{"compound": "Rb2TeCl4", "space_group": "I4/mmm", "method": "hybrid DFT (HSE06)", "calculated band gap [eV]": 3.1}
{"compound": "Hf₃NZn", "space_group": "Cmcm", "method": "DFT (r2SCAN)", "cell volume per atom [Å^3/atom]": 16}
{"compound": "BaGaH₅ (10-1)", "space_group": "Pmn2₁", "method": "DFT (r2SCAN)", "remark": "about 0.8 eV less on a face of like energy; a learned potential puts a cut that couldn't be used 0.14 J/m² lower", "electron affinity at the semilocal level [eV]": 3.03, "ionization energy (IE) calculated with a semilocal XC functional [eV]": 6.62}
{"compound": "AlCuPd₃", "space_group": "Cmcm", "method": "DFT (r2SCAN)", "compression modulus [GPa]": 175}
{"compound": "La3Mg4Sn4", "space_group": "Immm", "method": "DFT (r2SCAN)", "maximum on-site magnetic moment [Bohr magnetons]": 0.09, "saturation magnetic polarisation J_s [T]": 0.03, "absolute spin polarisation at the Fermi level [%]": 29}
{"compound": "PtRh₃", "space_group": "I4/mmm", "method": "DFT (r2SCAN)", "cell volume per atom [Å^3/atom]": 14}
{"compound": "InNb₆Te₈", "space_group": "P-3", "method": "DFT (r2SCAN)", "formation enthalpy [eV/atom]": -0.5}
{"compound": "CdN₄Ti₆", "space_group": "Cmcm", "method": "DFT (PBEsol)", "calculated band gap [eV]": 0.0}
{"compound": "brannerite-type O₆V₂Zn", "space_group": "C2/m", "measured": "bulk modulus 129 GPa (monoclinic ambient phase, 300 K, high-pressure synchrotron powder XRD)", "method": "r2SCAN+rVV10", "compression modulus [GPa]": 103}
{"compound": "La(HCO₂)₃", "space_group": "R3m", "method": "DFT (r2SCAN)", "electronic contribution to the dielectric constant from r2SCAN": 2.93}
{"compound": "CoNbO₄", "space_group": "C2/m", "method": "DFT (r2SCAN)", "compression modulus [GPa]": 195}
{"compound": "Ti3Nb2C4", "space_group": "C2/m", "system": "(101) surface", "method": "DFT (r2SCAN)", "electron work function [eV]": 4.2}